- ZnIrBa2O6 (space group Fm-3m), biaxially strained by -2% in the (001) plane: DFT (PBEsol) (remark: not the ground state) volume per atom 12.8 A^3/atom
- YScAl<sub>2</sub>N<sub>4</sub> (space group P4mm, no. 99): MACE-MPA-0 (machine-learned potential) volume per atom 11.3 A^3/atom
- RbCd<sub>4</sub>P<sub>2</sub>As (space group P4/mmm, no. 123): PET-OMat-S (machine-learned potential) volume per atom 27.0 A^3/atom
- calcium diphosphate (Ca<sub>2</sub>P<sub>2</sub>O<sub>7</sub>) (space group C2/m, no. 12): DFT (PBEsol) volume per atom 13.0 A^3/atom [experiment: Ca2P2O7 (P41): volume 12.27 Å³/atom (diffraction)]
- GaBP<sub>2</sub> (space group R3m, no. 160): MACE-MPA-0 (machine-learned potential) volume per atom 15.8 A^3/atom
- Sr3Zn3BiAs2H3 (space group R3), at 7.5 GPa: DFT (PBEsol) volume per atom 17.0 A^3/atom
- Na<sub>2</sub>Mg<sub>2</sub>Si<sub>2</sub>O<sub>7</sub> (space group P-31m, no. 162): HSE06 hybrid DFT volume per atom 10.7 A^3/atom
- Ta<sub>3</sub>B<sub>2</sub> (space group P4/mbm, no. 127): r²SCAN+D3(BJ)+SOC volume per atom 12.4 A^3/atom